First-principles data

Compound, Symmetry, Case, Method, Result, experiment
HfSSe2, P21/m, temperature: 300, Boltzmann equation in r2SCAN+rVV10, "mean lattice thermal conductivity at 300 K by the Boltzmann equation in r2SCAN 2.01 W/(m K); mean width of the phonons, as a share of their frequency, in r2SCAN with dispersion forces at 300 K 5.8 %; share of the lattice thermal conductivity that is tunnelling between modes at 300 K by the Boltzmann equation in r2SCAN 6.97 %", -
As2MgO6, P-31m, temperature: 300, Boltzmann equation in r2SCAN, "mean lattice thermal conductivity at 300 K by the Boltzmann equation in r2SCAN 19.61 W/(m K); lattice thermal conductivity in its worst direction at 300 K by the Boltzmann equation in r2SCAN 9.38 W/(m K); ratio of the best direction's lattice thermal conductivity to the worst's at 300 K by the Boltzmann equation in r2SCAN 2.64; mean width of the phonons, as a share of their frequency, at 300 K by the Boltzmann equation in r2SCAN 0.89 %; share of the lattice thermal conductivity that is tunnelling between modes at 300 K by the Boltzmann equation in r2SCAN 1.45 %", -
SrTeO3, P21/c, temperature: 300, Boltzmann equation in r2SCAN, "mean lattice thermal conductivity at 300 K by the Boltzmann equation in r2SCAN 1.97 W/(m K); lattice thermal conductivity in its worst direction at 300 K by the Boltzmann equation in r2SCAN 1.53 W/(m K); ratio of the best direction's lattice thermal conductivity to the worst's at 300 K by the Boltzmann equation in r2SCAN 1.48; mean width of the phonons, as a share of their frequency, in r2SCAN at 300 K 3.4 %; share of the lattice thermal conductivity that is tunnelling between modes in r2SCAN at 300 K 15 %", -
Sb2Te3, Pnma, temperature: 300, Boltzmann equation in r2SCAN+rVV10, "mean lattice thermal conductivity at 300 K by the Boltzmann equation in r2SCAN 0.89 W/(m K); mean width of the phonons, as a share of their frequency, at 300 K by the Boltzmann equation in r2SCAN 3.01 %; share of the lattice thermal conductivity that is tunnelling between modes at 300 K by the Boltzmann equation in r2SCAN 14.93 %", "Sb2Te3 (R-3m): thermal conductivity = 2.4 W/(m K) (300 K, less the electrons' part)"
Cd3Cs2Se6Sn, C2/c, temperature: 300, Boltzmann equation in r2SCAN+rVV10, "mean lattice thermal conductivity at 300 K by the Boltzmann equation in r2SCAN 0.31 W/(m K); lattice thermal conductivity in its worst direction at 300 K by the Boltzmann equation in r2SCAN 0.25 W/(m K); ratio of the best direction's lattice thermal conductivity to the worst's at 300 K by the Boltzmann equation in r2SCAN 1.37; mean width of the phonons, as a share of their frequency, in r2SCAN with dispersion forces at 300 K 6.5 %; share of the lattice thermal conductivity that is tunnelling between modes in r2SCAN with dispersion forces at 300 K 53 %", -
Al2Mg2Ni2O9, P-3c1, temperature: 300, Boltzmann equation in r2SCAN, "mean lattice thermal conductivity at 300 K by the Boltzmann equation in r2SCAN 17.06 W/(m K); lattice thermal conductivity in r2SCAN at 300 K in the worst direction 15.9 W/(m K); ratio of the best direction's lattice thermal conductivity to the worst's at 300 K by the Boltzmann equation in r2SCAN 1.22; mean width of the phonons, as a share of their frequency, at 300 K by the Boltzmann equation in r2SCAN 0.77 %; share of the lattice thermal conductivity that is tunnelling between modes at 300 K by the Boltzmann equation in r2SCAN 3.95 %", -
Sc2Se3, Fddd, temperature: 300, Boltzmann equation in r2SCAN, "mean lattice thermal conductivity at 300 K by the Boltzmann equation in r2SCAN 4.03 W/(m K); lattice thermal conductivity in its worst direction at 300 K by the Boltzmann equation in r2SCAN 3.83 W/(m K); ratio of the best direction's lattice thermal conductivity to the worst's at 300 K by the Boltzmann equation in r2SCAN 1.10; mean width of the phonons, as a share of their frequency, at 300 K by the Boltzmann equation in r2SCAN 1.44 %; share of the lattice thermal conductivity that is tunnelling between modes at 300 K by the Boltzmann equation in r2SCAN 6.48 %", -
La2O2Te, P-3m1, temperature: 300, Boltzmann equation in r2SCAN, "mean lattice thermal conductivity at 300 K by the Boltzmann equation in r2SCAN 8.02 W/(m K); lattice thermal conductivity in r2SCAN at 300 K in the worst direction 7.60 W/(m K); ratio of the best direction's lattice thermal conductivity to the worst's at 300 K by the Boltzmann equation in r2SCAN 1.17; mean width of the phonons, as a share of their frequency, at 300 K by the Boltzmann equation in r2SCAN 2.20 %; share of the lattice thermal conductivity that is tunnelling between modes at 300 K by the Boltzmann equation in r2SCAN 2.00 %", -